Computed values

rock-salt TiC [Fm3̄m, no. 225] by r²SCAN+rVV10 => atomic volume 10 Å³ per atom [lab value: volume = 10.13 Å³/atom (diffraction)]
Nb₂FeO₆ [Pbcn, no. 60] by r2SCAN => atomic volume 11 Å³ per atom [lab value: volume = 11.47 Å³/atom (diffraction)]
Zn₆La₂Ge₃ [P6̄2m, no. 189] by r2SCAN => atomic volume 19 Å³ per atom [lab value: volume = 19.41 Å³/atom (diffraction)]
SbAsS₃ [Pnma, no. 62] by HSE06+D3 => atomic volume 22 Å³ per atom
GaBe₂CuTe₄ [I4̄2m, no. 121] by HSE06 => atomic volume 25 Å³ per atom
Ag₄BaSe₃ [Cmcm, no. 63] by r²SCAN+rVV10 => atomic volume 24 Å³ per atom
MoCaSr₂O₆ [I4/m, no. 87] by r²SCAN+rVV10 => atomic volume 14 Å³ per atom [lab value: MoCaSr2O6 (P21/c): volume = 13.79 Å³/atom (diffraction)]
Co₃Zn₂O₈ [P6₃mc, no. 186] by r2SCAN => atomic volume 10 Å³ per atom